Calculated properties

Ti3Nb2MoB4 (Amm2) / r²SCAN / calculated density: 6.57 g/cc / decomposition energy (negative if stable): 32 meV/atom / atomization energy per atom: 6.43 eV/atom / D(E_F): 0.55 per eV per atom
Ca₃AsBr₃ (Pm-3m, no. 221) / AFQMC on cohesion (with the RPA's size correction) / atomisation energy per atom calculated with AFQMC: 3.843 eV/atom / correlation fraction of the cohesive energy (E_coh^corr/E_coh): 27 %
NaLa2RuO6 (P21/c) / r²SCAN / largest site-resolved magnetic moment: 1.58 μB / magnetization: 0.00 T / energy of the lowest non-ferromagnetic order relative to the ferromagnetic state: -9 meV per magnetic atom [experiment: ordered moment = 1.87 μB (for Ru, at 4 K, by neutron diffraction, on a powder)]
chalcopyrite BeGeP₂, compare: mixture / PBEsol / V_0 (PBEsol): 17.25 Å3/atom / E_form at the PBEsol level: -0.281 eV/atom
Ca2RuO4 (P21/c) / r²SCAN / average volume per atom: 13 Å3/atom [experiment: Ca2RuO4 (Pbca): volume = 12.69 Å³/atom (diffraction)]
NbCrGe (P-62m, no. 189) / r²SCAN / net magnetic moment μ: 0.8 μB/atom
Zr₅Sn₃Si (11-20) (P6₃/mcm, no. 193) / r²SCAN / work function: 4.0 eV
Fe₂Al₃ (I4/mmm, no. 139) / r2SCAN+DMFT at 600 K with a fixed double counting, paramagnetic / paramagnetic DMFT band gap: 0.0 eV / DFT+DMFT mass enhancement factor: 1.38 / DMFT Sommerfeld coefficient C_el/T per formula unit: 10.0 mJ/(mol K²) / largest single-axis instantaneous local moment from dynamical mean-field theory: 1.58 μB / long-time local moment from DMFT: 0.25 μB
Sc₂NiSi (Amm2, no. 38) / r²SCAN / theoretical band gap E_g: 0.0 eV
Ti2SiN (P63/mmc) / r²SCAN / shear modulus G: 122 GPa / modulus of elasticity in tension: 303 GPa
Cu₃Ag (P4/nmm, no. 129) / r²SCAN / heat of formation: 0.1 eV/atom
Ca₆NbO₈ (111) (Fm-3m, no. 225) / r²SCAN / E_surf: 0.9 J/m^2
ZnAlAsSe (Pmm2) / a fit to the RPA's screening (on r2SCAN's bands) / screening parameter μ: 1.20 Å⁻¹
NaCuSe₂ (Pnnm, no. 58) / HSE06 / theoretical band gap E_g: 0.9 eV
zinc silicon nitride (ZnSiN₂) (I-42d, no. 122) / HSE06 / theoretical direct band gap: 4.77 eV
Zn₄BeS₅ (I-4m2, no. 119) / HSE06 / theoretical band gap E_g: 3.8 eV
YScO₂(O₂) (Cm, no. 8) / r²SCAN / average volume per atom: 12 Å3/atom
orthorhombic Cu₄SnS₄ (110) / r²SCAN / E_surf: 0.3 J/m^2
Zr2TiN (Immm) / r²SCAN / shear modulus G: 78 GPa / modulus of elasticity in tension: 199 GPa
SiAs₄Te₇ (P-3m1, no. 164) / diffusion Monte Carlo on cohesion (with LDA's fixed nodes) / diffusion Monte Carlo cohesive energy: 2.74 eV/atom
ZnInAsS (R3m), (11-20) surface / r2SCAN+rVV10 / E_vac − E_VBM: 5.3 eV
FeSi-type RuGe (100) / r²SCAN / E_surf: 1.8 J/m^2
InAl₂N₃ (110) (Cmc2₁, no. 36) / r²SCAN / E_surf: 2.0 J/m^2
TiV3O9 (P21) / r2SCAN+U / shear modulus G: 55 GPa / modulus of elasticity in tension: 133 GPa
Sc₂(SeO₃)₂(SeO₄) (P2₁/c, no. 14), (100) slab / r2SCAN+rVV10 / E_vac − E_VBM: 7.7 eV
Mg₃HgTe₄ (P-43m, no. 215) / HSE06 / theoretical band gap E_g: 2.0 eV
pseudobrookite ferric titanate / r2SCAN+U (remark: not an altermagnet) / maximum spin polarization of the current over all directions: 0.00 % / maximum altermagnetic splitting ΔE_max: 0.00 eV / average AM spin splitting: 0.000 eV
Hf₅Te₄ (I4/m, no. 87) / vdW-DF-cx / heat of formation: -0.7 eV/atom
K₃V₃O₈ (P-3m1, no. 164) / DFT (HSE06) / bandgap of the HSE06 calculation used as input to G0W0: 2.84 eV
Cs₂SiO₂(OH)₂ (P-1, no. 2) / r²SCAN / calculated density: 4.08 g/cc / atomization energy per atom: 4.50 eV/atom
Mn₈Ge (I4/mmm, no. 139) / r²SCAN / average volume per atom: 14 Å3/atom
PbHg₂O₄ (C2/m, no. 12) / r²SCAN / B_0: 94 GPa